First-principles data

| Crystal | Symmetry | System | observed | Method | Result |
|---|---|---|---|---|---|
| galena (lead sulfide) | - | initialized in the R3m phase | shear modulus = 32.6 GPa (galena), Young's modulus = 70.2 GPa (300 K, from measured sound speeds, ultrasonic pulse-echo), C11 = 127 GPa (rock salt, 300 K), C12 = 29.8 GPa (300 K), C44 = 24.8 GPa (300 K) | PET-MAD-S 1.6 (machine-learned potential) | shear modulus (Hill average) 27.44 GPa; Young's modulus (Hill average) 70.87 GPa; elastic constant C11 130.9 GPa; elastic constant C12 19.44 GPa; elastic constant C44 16.35 GPa; energy relative to the rocksalt structure -0.90 meV/atom |
| ordered InAs0.5Sb0.5 | P-4m2, tetragonal | - | - | DFT-PBEsol | shear modulus (Hill average) 22.83 GPa; Young's modulus (Hill average) 59.19 GPa; elastic constant C11 83.65 GPa; elastic constant C12 23.62 GPa; elastic constant C13 38.22 GPa; elastic constant C33 68.92 GPa |
| ordered Ca2AsCl0.2Br0.8 | R-3m, rhombohedral | - | - | PET-OMat-S (machine-learned potential) | shear modulus (Hill average) 18.04 GPa; Young's modulus (Hill average) 45.19 GPa; elastic constant C11 64.71 GPa; elastic constant C12 20.65 GPa; elastic constant C13 15.15 GPa; elastic constant C33 47.09 GPa |
| HgCdMgSe3 | P3m1, trigonal | - | - | DFT-PBEsol | shear modulus (Hill average) 14.62 GPa; Young's modulus (Hill average) 39.95 GPa; elastic constant C11 75.75 GPa; elastic constant C12 41.21 GPa; elastic constant C13 35.06 GPa |
| Mg2AsBr | R3m, rhombohedral | - | - | DFT-PBE | shear modulus (Hill average) 9.38 GPa; Young's modulus (Hill average) 24.53 GPa; elastic constant C11 57.92 GPa; elastic constant C12 32.40 GPa; elastic constant C13 8.97 GPa |
| ordered Cd0.5Zn0.5S0.75Se0.25 | Pmm2, orthorhombic | - | - | PET-MAD-S 1.6+D3(BJ) (machine-learned potential) | shear modulus (Hill average) 22.05 GPa; Young's modulus (Hill average) 59.50 GPa; Poisson's ratio (Hill average) 0.349; longitudinal speed of sound in a polycrystal 4.431 km/s; transverse speed of sound in a polycrystal 2.133 km/s; elastic Debye temperature 252.0 K |
| Al3P2Sb | P3m1, trigonal | keeping the Ga3P2Sb lattice | - | DFT-PBE | shear modulus (Hill average) 38.82 GPa; Young's modulus (Hill average) 97.63 GPa; elastic constant C11 124.3 GPa; elastic constant C12 39.73 GPa; elastic constant C13 34.17 GPa |
| Hf6C5 | C2/m, monoclinic | - | - | SevenNet-0 (machine-learned potential) | shear modulus (Hill average) 111.6 GPa; Young's modulus (Hill average) 283.9 GPa |
| SiSSe | P3m1 | - | - | optB88-vdW | shear modulus (Hill average) 27.62 GPa; Young's modulus (Hill average) 68.38 GPa; elastic constant C11 167.0 GPa; elastic constant C12 41.53 GPa; elastic constant C13 10.81 GPa |
| cubic gallium antimonide | - | keeping the GaBi lattice | unstrained GaSb (F-43m): shear modulus = 34.2 GPa (isotropic average of measured elastic constants), C12 = 40.33 GPa (single crystal, 293 K, ultrasonic), C44 = 43.16 GPa (298 K, ultrasonic wave velocities), Poisson's ratio = 0.248 (isotropic average of measured elastic constants); unstrained GaSb (cubic, F-43m): Young's modulus = 76 GPa (298 K); unstrained GaSb (zincblende, F-43m): C11 = 88.42 GPa (298 K) | DFT-PBEsol | shear modulus (Hill average) 26.93 GPa; Young's modulus (Hill average) 62.15 GPa; elastic constant C11 57.13 GPa; elastic constant C12 16.32 GPa; elastic constant C44 32.42 GPa; Poisson's ratio (Hill average) 0.154 |
| rock-salt strontium selenide | - | - | - | DFT (LDA) | shear modulus (Hill average) 31.24 GPa; Young's modulus (Hill average) 77.55 GPa; elastic constant C11 118.9 GPa; elastic constant C12 15.47 GPa; elastic constant C44 22.01 GPa |
| CuAu-ordered Ga2SbAs | P-4m2 | - | - | DFT (LDA) | shear modulus (Hill average) 36.66 GPa; Young's modulus (Hill average) 92.47 GPa; elastic constant C11 118.8 GPa; elastic constant C12 27.75 GPa; elastic constant C13 47.07 GPa; elastic constant C33 99.17 GPa |
| InBPAs | Pmm2, orthorhombic | - | - | PET-OMat-S (machine-learned potential) | shear modulus (Hill average) 26.12 GPa; Young's modulus (Hill average) 70.75 GPa |
| TiSi4C5 | P3m1, trigonal | - | - | PET-OMat-S (machine-learned potential) | shear modulus (Hill average) 107.7 GPa; Young's modulus (Hill average) 272.1 GPa; elastic constant C11 408.2 GPa; elastic constant C12 100.7 GPa; elastic constant C13 63.40 GPa; elastic constant C33 451.1 GPa |
| ordered Ge0.3Si0.7 | Cm, monoclinic | - | - | Tersoff (force field) | shear modulus (Hill average) 54.35 GPa; Young's modulus (Hill average) 135.9 GPa; Poisson's ratio (Hill average) 0.250; Vickers hardness (empirical estimate) 8.207 GPa; longitudinal speed of sound in a polycrystal 7.017 km/s; transverse speed of sound in a polycrystal 4.050 km/s |
| TiHf4GeSi2O16 | P-4m2, tetragonal | - | - | PET-OMat-S (machine-learned potential) | shear modulus (Hill average) 85.19 GPa; Young's modulus (Hill average) 224.9 GPa; elastic constant C11 371.3 GPa; elastic constant C12 81.13 GPa; elastic constant C13 139.9 GPa; elastic constant C33 428.5 GPa |